crystal	symmetry	case	measured	method	remark	result
La2Sc4As2S	Cm	-1.6% biaxial strain in the (001) plane	-	PET-OMat-S (machine-learned potential)	-	E_strained − E_unstrained 4.126 meV per atom; mean in-plane stress (negative in compression) -1.700 GPa
MnCoPd2Ni2 intermetallic	No. 10	-	-	BLYP	-	density of states N(E) averaged over approximately EF ± 0.2 eV 1.065 states/eV per atom; spin polarisation in the vicinity of the Fermi level -24.97 %; largest atomic spin magnetic moment 3.229 μ_B
CrB	Cmcm	-	band gap 0 eV (orthorhombic, Bf type, metallic, no gap)	HSE12s	-	calculated bandgap 0.00 eV
HfZr4Zn5	P4/mmm	-0.8% uniaxial strain along [100]	-	OFR2	-	density of states N(E) averaged over approximately EF ± 0.2 eV 0.277 states/eV per atom
AuCu3 intermetallic	No. 139	uniaxial strain ∥ [001]: +4.5%	unstrained AuCu3 (Pm-3m): volume 13.08 Å³/atom (diffraction)	DFT-r2SCAN	-	average volume per atom 13.2 Å3/atom
GaYI2Cl2	No. 2	(001)-plane biaxial strain: +2%	-	rVV10	doubtful	effective mass of electrons 1.38 mₑ
Mn2Co4AlGe	P4/mmm	+1.5% uniaxial strain along [001]	-	DFT-PBEsol	-	density of states N(E) averaged over approximately EF ± 0.2 eV 0.409 states/eV per atom; spin polarisation in the vicinity of the Fermi level 93.85 %; largest atomic spin magnetic moment 2.725 μ_B; E_strained − E_unstrained 1.340 meV per atom; uniaxial stress (+ tensile, − compressive) 2.520 GPa
CuGeSiP3	No. 8	-	-	DFT-PBEsol	-	density of states N(E) averaged over approximately EF ± 0.4 eV 0.205 states/eV per atom